Experimentally, W5Si3 (I4/mcm) has a formation enthalpy of -195 kJ/mol (tetragonal, 298 K).
Task: estimate the DFT (LDA) result for tetragonal pentatungsten trisilicide.
Answer: ΔE$_{f}$ -0.23 eV atom⁻¹

Q: What does r2SCAN+rVV10 give for orthorhombic RbBiCl$_{4}$ (space group #36)?
A: The cell volume per atom is 32.6 A^3/atom.

As measured, Rb2LiGaF6 (R-3m) has a volume of 14.17 Å³/atom (diffraction).
Task: estimate the r2SCAN+rVV10 result for rhombohedral Rb$_{2}$LiGaF$_{6}$ (space group #166).
Answer: cell volume per atom 13.7 A^3/atom

Q: What does DFT-r2SCAN give for the (20$\bar{1}$) surface plane of monoclinic Hf$_{2}$CuGa$_{3}$ (space group #8)?
A: The surface energy γ is 1.66 J m-2.

Task: estimate the B3LYP result for Ba7NiTa16O48 (space group Cm).
Answer: cell volume per atom 15.9 A^3/atom

Q: What does DFT-r2SCAN give for hexagonal Ti$_{2}$Al (space group #194)?
A: The mass density is 4.13 g/cm3, the energy relative to competing phases is 5 meV per atom, the E$_{coh}$ is 4.66 eV atom⁻¹ and the DOS at the Fermi level is 1.00 per eV per atom.

Q: What does OFR2 give for rhombohedral Ti$_{4}$N$_{3}$ (space group #166)?
A: The net magnetization is 0.00 μB per atom.

Task: estimate the DFT-r2SCAN result for hexagonal MgNi$_{3}$Si$_{2}$ (space group #194).
Answer: ΔE$_{f}$ -0.47 eV atom⁻¹

Task: estimate the r2SCAN+rVV10 result for CuCrP2Se6 (space group C2/c).
Answer: sliding energy barrier 1.21 meV/Å² and sliding energy barrier (higher value if there are two interlayer gaps) 1.21 meV/Å²

Q: What does r2SCAN+rVV10 give for the (210) surface of BaTaO3 (space group Pm-3m)?
A: The vacuum work function is 2.23 eV.

Task: estimate the DFT-r2SCAN result for the (110) surface plane of orthorhombic CoPdGe$_{2}$ (space group #26).
Answer: surface energy γ 1.38 J m-2

Experiment gives PtGe (Pnma) a volume of 16.14 Å³/atom (diffraction).
Task: estimate the DFT-PBEsol result for MnP-type PtGe (space group Pnma).
Answer: cell volume per atom 16.2 A^3/atom

Task: estimate the DFT-r2SCAN result for 211 MAX phase Zr$_{2}$AlC.
Answer: ΔE$_{f}$ -0.74 eV atom⁻¹

Q: What does DFT-r2SCAN give for interstitial C in Hf3C2O (space group C2/m)?
A: The volume occupied by a single inserted C atom is 12.6 Å³ and the ΔM$_{tot}$ of the cell on adding one C atom is 0.00 μB.

Q: What does DFT-r2SCAN give for tetragonal CuAu$_{5}$Si (space group #123) (element: Au)?
A: The ΔE$_{Q}$(¹⁹⁷Au) is 0.77 mm/s.

Task: estimate the DFT-r2SCAN result for hexagonal BaAg$_{5}$ (space group #191).
Answer: shear modulus μ 16 GPa and Young modulus 44 GPa

Task: estimate the DFT-HSE06 result for tetragonal MgZrN$_{2}$ (space group #141).
Answer: HSE06 Fermi surface complexity factor for electrons 1.5, HSE06 conduction-band effective mass in the light-mass direction 0.20 m0, effective mass m* of electrons along the axis of largest mass from the HSE06 hybrid functional 1.39 m0, smallest HSE06-calculated vertical energy difference between the electron band and the next band near the CB edge 2.04 eV, assured n-type complexity factor calculated with the HSE06 hybrid functional 1.5 and assured HSE06 electron DOS effective mass 0.38 m0

Q: What does r2SCAN+U give for monoclinic Sr$_{16}$Ni$_{15}$CoO$_{48}$ (space group #8)?
A: The cell volume per atom is 12.1 A^3/atom.

Q: What does r2SCANh give for triclinic Ga$_{18}$O$_{18}$(AsO$_{4}$)$_{5}$(PO$_{4}$) (space group #1)?
A: The net magnetization is 0.00 μB per atom.

Task: estimate the r2SCAN+rVV10 result for tetragonal AgHg$_{2}$ (space group #139).
Answer: theoretical band gap E$_{g}$ 0.00 eV

Q: What does DFT-r2SCAN give for the (010) surface plane of M-holmium tantalate (remark: 4f levels left out)?
A: The valence band maximum below the vacuum level is 7.95 eV.

When Ca2Al2O5 (phase not stated) is measured, the formation enthalpy is -707 kcal/mol (298 K).
Q: What does DFT-r2SCAN give for brownmillerite dicalcium aluminate?
A: The ΔE$_{f}$ is -3.32 eV atom⁻¹.

Q: What does DFT-r2SCAN give for tetragonal ThSnPo (space group #129)?
A: The net magnetization is 0.00 μB per atom.

Q: What does DFT-r2SCAN give for tetragonal CaSc$_{8}$In$_{23}$ (space group #123)?
A: The mass density is 6.88 g/cm3, the energy relative to competing phases is 34 meV per atom, the E$_{coh}$ is 3.20 eV atom⁻¹ and the DOS at the Fermi level is 0.45 per eV per atom.